Within rVV10, C10HgMn2O10 (P-1) (+4.5% biaxial strain in the (010) plane) is found to have an E(ε) − E(0) of 3.068 meV/atom and an average in-plane stress (tensile positive) of 0.597 GPa.
Within r²SCAN, Ru$_{7}$Co (Fm-3m, cubic) is found to have an enthalpy of formation of 0.2 eV atom⁻¹.
A15 molybdenum was studied in PBEsol+SOC, where its DOS within ~0.2 eV of E$_{F}$ equals 0.626 states/eV per atom.
Within HSE03, NbW$_{5}$Mo (Fmm2, orthorhombic) ((010) plane strained biaxially by +2%, remaining dimensions unchanged) is found to have a DOS within ~0.2 eV of E$_{F}$ of 0.361 states/eV per atom.
Within OFR2, CaMnO$_{2}$ (Pmmn, orthorhombic) (P = 2 GPa) is found to have a net spin moment of 1.2 Bohr magnetons per atom.
Within SevenNet-l3i5+D3(BJ) (machine-learned potential), PtS2 (R-3m) (at 6 GPa) is found to have an average volume per atom of 19 A^3/atom. When PtS2 (P-3m1) at ambient pressure is measured, the volume is 18.26 Å³/atom (diffraction).
Within r²SCAN, chalcopyrite copper aluminum diselenide is found to have an average volume per atom of 22 A^3/atom. In experiments on CuAlSe2 (I-42d), the volume is 21.54 Å³/atom (diffraction).
Within DFT-LDA, Zr$_{2}$PtS$_{6}$ (P-3m1, trigonal) (remark: doubtful: it includes the strain energy of another functional's geometry) is found to have an enthalpy of formation of -1.3 eV atom⁻¹.
LaCuSeSO$_{8}$ (P3m1, trigonal) was studied in GGA-PBEsol, where its average electron effective mass equals 0.57 m_e.
Np2Ni2In (P4/mbm) (+1.2% uniaxial strain along [110]) was studied in PBEsol+SOC (remark: not the ground state), where its net spin moment equals 1.2 Bohr magnetons per atom.
Within MACE-MPA-0 (machine-learned potential), Ba$_{2}$Pb$_{2}$As$_{2}$O (I4/mmm, tetragonal) is found to have a c$_{44}$ of 17.07 GPa, a Hill-averaged Poisson ratio of 0.275, a longitudinal sound velocity v$_{l}$ (polycrystalline) of 3.142 km s⁻¹, a transverse acoustic velocity v$_{T}$ in polycrystalline form of 1.750 km s⁻¹ and a Debye temperature from elastic constants of 187.2 K.
Within HSE, Sr$_{4}$In$_{2}$Zn$_{6}$Sn$_{3}$Ge$_{5}$ (Fmm2, orthorhombic) ((001) biaxial strain, ε = -1.5%) (remark: doubtful) is found to have a DOS within ~0.4 eV of E$_{F}$ of 0.145 states/eV per atom.
Fe$_{5}$Pt$_{3}$ (I4/mmm, tetragonal) (at the lattice parameters of Fe$_{5}$Co$_{3}$) was studied in r²SCAN, where its average distance from each atom to its closest neighbor equals 2.433 Å and its mean bond length between the Pt site and its 8 nearest neighbours equals 2.467 Å.
C$_{10}$H$_{16}$O$_{5}$ (P1, triclinic) (P = 2 GPa) was studied in SevenNet-0+D3(BJ) (machine-learned potential), where its average volume per atom equals 8 A^3/atom.
FeCo$_{2}$Sn (P4/mmm, tetragonal) was studied in GGA-PBEsol, where its average volume per atom equals 13 A^3/atom.
Within DSH, C10H20N6NiO8S2 (P-1) (at 2 GPa) is found to have a calculated band gap E$_{g}$ of 6.9 eV.
double perovskite Cs$_{2}$NaYBr$_{6}$ ((001) biaxial strain, ε = -0.8%) was studied in GGA-PBEsol, where its E(ε) − E(0) equals 0.714 meV/atom and its average in-plane stress (tensile positive) equals -0.354 GPa.
Within r²SCAN, VPd$_{3}$ (P6$_{3}$/mmc, hexagonal) ((0001) biaxial strain, ε = +1.5%) (remark: doubtful) is found to have an average volume per atom of 15 A^3/atom. In experiments on unstrained VPd3 (I4/mmm), the volume is 14.34 Å³/atom (diffraction).
Within HSE, MnCrB$_{8}$ (P2/m, monoclinic) is found to have a net spin moment of 0.1 Bohr magnetons per atom.
CsCuSe (P6$_{3}$/mmc, hexagonal) was studied in BEEF-vdW, where its c$_{33}$ equals 48.01 GPa, its c$_{44}$ equals 13.43 GPa, its Hill-averaged Poisson ratio equals 0.235, its longitudinal sound velocity v$_{l}$ (polycrystalline) equals 3.261 km s⁻¹, its transverse acoustic velocity v$_{T}$ in polycrystalline form equals 1.920 km s⁻¹ and its Debye temperature from elastic constants equals 203.1 K.
Within HSE12s, C$_{5}$H$_{6}$N$_{2}$O$_{5}$ (P-1, triclinic) (remark: doubtful) is found to have an average electron effective mass of 6.02 m_e.
Within MACE-MPA-0 (machine-learned potential), YZnAsO (P4/nmm, tetragonal) is found to have an average volume per atom of 17 A^3/atom.
Within GGA-PBEsol, Y$_{4}$AuAsSe$_{2}$ (P2/m, monoclinic) (+1.6% uniaxial deformation along [010], cell otherwise fixed) is found to have a DOS within ~0.2 eV of E$_{F}$ of 0.528 states/eV per atom, an E(ε) − E(0) of 2.359 meV/atom and a longitudinal stress in uniaxial tension (+) or compression (−) of 2.041 GPa.
Within r²SCAN, BaMgAgGa (R3m, rhombohedral) (uniaxially strained by +3.6% along [0001]) is found to have an average volume per atom of 29 A^3/atom.